Computed values

crystal & symmetry & system & theory & remark & average volume per atom [Å^3/atom] & experiment \\
\hline
monoclinic CN$_{2}$Ti$_{2}$V & C2 & atomic ordering with C2 symmetry & PET-MAD-S 1.6 (machine-learned potential) & - & 9.4 & - \\
cubic CsLiMoSe$_{4}$ & F$\bar{4}$3m & - & LDA+U & - & 43.3 & - \\
orthorhombic HfN$_{3}$NbTa & Imm2 & under uniaxial strain of +1.2% in the [001] direction & PBE & - & 11.2 & - \\
KBBF (KBe2BO3F2) & R32 & - & PBE & - & 12.4 & volume = 11.78 Å³/atom (diffraction) \\
trigonal AlGaP$_{2}$ & P3m1 & - & PET-OMAD-S (machine-learned potential) & - & 20.3 & - \\
orthorhombic CN$_{3}$Ti$_{8}$ & C222 & - & PET-MAD-S 1.6 (machine-learned potential) & - & 12.8 & - \\
monoclinic LiO$_{3}$V & - & under uniaxial strain of -1.5% in the [001] direction & PET-MAD-S 1.6 (machine-learned potential) & - & 11.6 & - \\
orthorhombic Ag$_{3}$Al$_{2}$Cu$_{3}$ & Pmm2 & - & PBE & - & 14.9 & - \\
orthorhombic Mn$_{3}$Pr$_{2}$Sn$_{5}$ & Ibam & - & PBE & - & 23.0 & - \\
tetragonal CrO$_{6}$W & P4/mmm & - & PBEsol & - & 12.8 & - \\
Ag3Fe2CoO6 & C2/m & - & PBE+U & - & 12.3 & - \\
cubic Co$_{3}$Mn & Pm$\bar{3}$m & - & PBEsol & doubtful & 9.9 & - \\
monoclinic MnO$_{6}$Zn$_{5}$ & Cm & - & r²SCAN & not the ground state & 12.0 & - \\
trigonal AuCoCu & P3m1 & at 5 GPa & PET-OMat-S (machine-learned potential) & - & 13.5 & - \\
hcp Li & - & - & PW91 & - & 20.4 & volume = 21.34 Å³/atom (78 K, diffraction) \\
L10 MnNi & P4/mmm & at 12 GPa & r²SCAN & doubtful: the run may have ended in a false, metastable or unconverged electronic or spin state & 11.2 & MnNi (P4/mmm) at ambient pressure: volume = 11.89 Å³/atom (diffraction) \\
monoclinic Ge$_{3}$Si$_{7}$ & Cm & - & SevenNet-0 (machine-learned potential) & - & 21.3 & - \\
Co3Pd3In2Bi2 & Pmm2 & - & PET-OMat-S (machine-learned potential) & - & 18.7 & - \\
hexagonal Al$_{2}$CuInO$_{4}$ & P$\bar{6}$m2 & - & PBE+U & - & 11.2 & - \\
Mo3Ni3Ge2Si & P-6 & - & PET-OMat-S (machine-learned potential) & - & 13.4 & - \\
orthorhombic B$_{2}$C$_{4}$Gd$_{3}$Ru$_{8}$ & Fmmm & - & PBE+U & - & 13.3 & - \\
trigonal Mg$_{3}$N$_{6}$Si$_{2}$Sn & P31m & - & PBE & - & 12.0 & - \\
rutile O$_{2}$W & - & - & PBEsol & - & 11.0 & O2W (P21/c): volume = 11.09 Å³/atom (diffraction) \\
Sn3Si & R3m & - & PET-MAD-S 1.6 (machine-learned potential) & - & 31.3 & - \\